PBE gives hexagonal AlVN₂H in P6̄m2 (remark: doubtful: it includes the strain energy of another functional's geometry) a heat of formation of -0.44 eV per atom.
r2SCAN predicts that rhombohedral ordered Mg₀.₅Cd₀.₅O in R3̄m has a crystal density of 6.248 g cm⁻³, a ⟨d_NN⟩ of 2.192 Å, a lattice parameter along the a axis of 3.140 Å, a c of 15.75 Å and an average Cd-site bond length (6 nearest neighbors) of 2.344 Å.
r2SCAN+rVV10 gives tetragonal Pb₂Pd in I4/mmm an atomic volume of 24.2 Å³ per atom. Measurements on Pb2Pd (I4/mcm) find a volume of 22.95 Å³/atom (diffraction).
PBEsol predicts that rhombohedral AgCoO₂ (silver cobalt oxide) in R3̄m (uniaxial strain ε = +1.5% along [0001]) has a calculated band gap E_g of 0.20 eV.